1. NiTeO4 in P21/c, monoclinic: r²SCAN calculated gap between filled and empty bands at the mesh's k-points, which can be wider than the band gap (0 if under 0.1 eV) 0.76 eV
2. GaAlNSb in R3m: rev-vdW-DF2 volume 18.6 Å³ per atom
3. Fe2Mn in P-3m1, trigonal: PET-OMat-S (machine-learned potential) (remark: not the ground state) elastic constant C44 52.01 GPa
4. Mg4SnGeSi2N8 in P1, triclinic, +2.25% axial strain in the [100] direction: GGA-PBE energy relative to the unstrained cell 4.043 meV/atom, uniaxial stress, positive in tension 5.025 GPa
5. GeSi11 in Cm: HSE06@PBE calculated smallest direct gap 1.202 eV
6. CaHfNi2C2 in P-4m2, tetragonal, -3% biaxial strain parallel to (001): DFT-LDA strain normal to the (001) plane 1.882 %
7. Zr4AlN3 in P63/mmc, hexagonal: PET-OMat-S (machine-learned potential) volume 14.3 Å³ per atom
8. TiSiO4 in P-421m, tetragonal: r²SCAN mean electron effective mass 2.27 electron masses
9. Ag3Zn3Sn2 in Pm, monoclinic, +0.5% biaxial strain parallel to (010): GGA-PBEsol calculated band gap 0.00 eV
10. VN in P63mc, hexagonal, at 8 GPa: CHGNet 0.3.0 (machine-learned potential) (remark: doubtful: it relaxed to a cell whose proportions differ from the given one's by over 8%) lowest optical phonon at the zone centre (negative if imaginary) 68.47 cm⁻¹
11. 1T-TiSe2 in P-3m1, trigonal, +2% biaxial strain in (0001), no Poisson relaxation: r²SCAN+D3(BJ) density of states within about 0.2 eV of the Fermi level 0.199 states/eV per atom, mean Fermi velocity 2.607 10⁵ m/s, energy relative to the unstrained cell 7.272 meV/atom, mean in-plane stress, positive in tension 2.723 GPa
12. HfGeSi2S8 in P3m1, trigonal: r²SCAN formation energy -0.36 eV per atom
13. CSi7 in Cm, monoclinic: GFN1-xTB (tight binding) density of states within about 0.2 eV of the Fermi level 0.037 states/eV per atom
14. Fe4Co2PtNi in C2/m, monoclinic, -2% biaxial strain parallel to (001): GGA-PBE net magnetic moment 1.84 μB per atom
15. Fe6SnAs in P-6m2, hexagonal, -2% biaxial strain parallel to (0001): GGA-PBE net magnetic moment 1.77 μB per atom
16. Ge4Sn in I-4m2: DFT-LDA calculated band gap 0.00 eV
17. Zr2TiSnTe8 in P2/m, monoclinic, +3% axial strain in the [100] direction: PBE+D3(BJ) volume 29.3 Å³ per atom
18. FeScO3 in R32, rhombohedral: GGA-PBE (remark: not the ground state) largest spin moment on one atom 4.021 μB [measured: FeScO3 (R3c): ordered moment = 3.71 μB (for Fe, roughly, at 5 K)]
19. Ag4ClI3 in P3m1: HSE06@PBE calculated band gap 2.04 eV
20. ZnInAlO4 in Imma, orthorhombic, -1.5% axial strain in the [010] direction: r²SCAN lattice constant a 5.910 Å, lattice constant b 6.029 Å, lattice constant c 8.636 Å, density 5.854 g/cm³, mean distance to the nearest neighbour 1.968 Å, shortest distance from O to its first shell of neighbours 1.912 Å
21. MgPbZn3S5 in R3m, rhombohedral: DFT-LDA formation energy -0.86 eV per atom
22. WS3 in P4/nmm, tetragonal: GGA-PBE density 3.564 g/cm³, mean distance to the nearest neighbour 2.225 Å, lattice constant a 6.350 Å, shortest distance from W to another atom 2.126 Å
23. SnGeSeTe in P4/mmm, tetragonal: PET-OMAD-S (machine-learned potential) elastic constant C44 11.96 GPa, Poisson's ratio (Hill average) 0.308, longitudinal speed of sound in a polycrystal 3.738 km/s, transverse speed of sound in a polycrystal 1.967 km/s, elastic Debye temperature 219.7 K
24. NaSbSeTe, atomically thin sheet, uniaxially strained by +1.2% along a shortest lattice vector: GGA-PBEsol lattice constant a 4.278 Å, lattice constant b 4.237 Å, mean distance to the nearest neighbour 2.752 Å, height between the outermost atoms 9.524 Å, shortest distance from Na to its first shell of neighbours 3.010 Å, longest distance from Na to its first shell of neighbours 3.271 Å